- Nb6AgPd3 [Amm2, no. 38]: HSE06 hybrid DFT calculated E_gap 0.00 eV
- YC [P63/mmc, no. 194]: optB88-vdW calculated E_gap 0.00 eV
- PbS [Cmcm, no. 63]: HSE06 hybrid DFT calculated E_gap 1.56 eV; vs measured: PbS (Fm-3m): band gap 0.4 eV (298 K)
- Rb2LiAuH6 [I4/mmm], +1% uniaxial strain along [100], other dimensions held: HSE06 hybrid DFT calculated E_gap 3.63 eV
- C10H8 [P21/c], at 0.5 GPa: DD-RSH-CAM calculated E_gap 5.28 eV; vs measured: C10H8 (P21/c) at ambient pressure: band gap 5.5 eV (upper end of the quoted range of measured gaps)
- RbNaMnH6 [F-43m], on the lattice of KNaMnH6: TASK calculated E_gap 3.99 eV
- Mg3Y2LuN3O3 [C2/m, no. 12], on the lattice of Mg3LuSc2N3O3: HISS calculated E_gap 2.35 eV
- Ni6CuAgGa4 [I4/mmm], +3% biaxial strain in the (100) plane: HSE06 hybrid DFT calculated E_gap 0.00 eV
- ScIn5B2N8 [P3m1, no. 156]: DFT (PBEsol) calculated E_gap 0.25 eV
- Y3Co7Au2 [R-3m, no. 166]: HSE06 hybrid DFT calculated E_gap 0.00 eV
- Rb4MoS4 [P-43m]: HSEsol calculated E_gap 1.45 eV
- Pd5Ag [C2/m], -1% biaxial strain in the (001) plane: DFT-LDA calculated E_gap 0.00 eV
- SbTlF6 [R-3, no. 148]: HSE06 hybrid DFT calculated E_gap 5.56 eV
- L12 VPt3, +3% biaxial strain in the (001) plane, other dimensions held: DFT (PBEsol) calculated E_gap 0.00 eV
- Hg2Be2SeTe3 [P3m1, no. 156], +2.4% biaxial strain in the (10-10) plane, other dimensions held: HSE06 hybrid DFT calculated E_gap 0.26 eV
- CsAg2CdF5 [Immm, no. 71]: DFT-LDA calculated E_gap 0.94 eV